Simulation summary

According to MACE-MPA-0+D3(BJ) (machine-learned potential), Ga3ScO6 [R3] (R3 order with 39% unlike pairs) has a volume of 10.3 Å³ per atom.

According to GFN1-xTB (tight binding), InGa₄BN₆ [P3m1] has a volume of 12.2 Å³ per atom.

According to PBE+D3(BJ), TaMoS₄ (tantalum molybdenum sulfide) [P6̄m2] (at 3 GPa) has a volume of 17.2 Å³ per atom.

According to CHGNet 0.3.0 (machine-learned potential), half-Heusler TiPtSn [F-43m] (-1.5% biaxial strain in the (001) plane) has a volume of 19.9 Å³ per atom. Measurements on unstrained TiPtSn (F-43m) find a volume of 19.48 Å³/atom (diffraction).

According to DFT (PBEsol), wurtzite SnC has a volume of 15.9 Å³ per atom.

At the PBE+D3 level, ZnCd3Se4 [P-43m] shows a volume of 27.1 Å³ per atom.

According to rev-vdW-DF2, PbGe₂C [P3m1] has a volume of 20.1 Å³ per atom.

According to DFT (PBEsol), PtNi₂GeSi₂ [Pm] has a volume of 12.9 Å³ per atom.

At the SevenNet-l3i5 (machine-learned potential) level, the Li-Ag-Al compound LiAg₂Al₂ [P4/nmm] shows a volume of 19.4 Å³ per atom.

According to DFT (PBEsol), Sb₂Ga₂P₃As [Pm] has a volume of 25.8 Å³ per atom.

At the PET-OMAD-S (machine-learned potential) level, Hf₃ZrO₈ (hafnium zirconium oxide) [Amm2] shows a volume of 10.9 Å³ per atom.

According to DFT (PBE), hcp Tl (remark: doubtful: the k-mesh, or the interpolation on it, may be too coarse) has a volume of 31.5 Å³ per atom. In the lab, it shows a volume of 28.04 Å³/atom (5 K, diffraction).

At the SevenNet-l3i5 (machine-learned potential) level, ZrTiSi₂ (zirconium titanium silicide) [Pmc2₁] (-2.4% biaxial strain in the (001) plane) shows a volume of 16.2 Å³ per atom.

At the PET-MAD-S 1.6 (machine-learned potential) level, Ba₂ZrSi₂O₈ [P4bm] (-1.5% biaxial strain in the (001) plane) shows a volume of 15.1 Å³ per atom.

At the GFN1-xTB (tight binding) level, Ti [Im3̄m] (at 5 GPa) shows a volume of 17.2 Å³ per atom. Experiment gives Ti (Im-3m) at ambient pressure a volume of 17.68 Å³/atom (298 K, diffraction).

At the optB88-vdW level, the Mn-Fe-Co-Sn compound MnFeCoSn [F4̄3m] shows a volume of 13.2 Å³ per atom.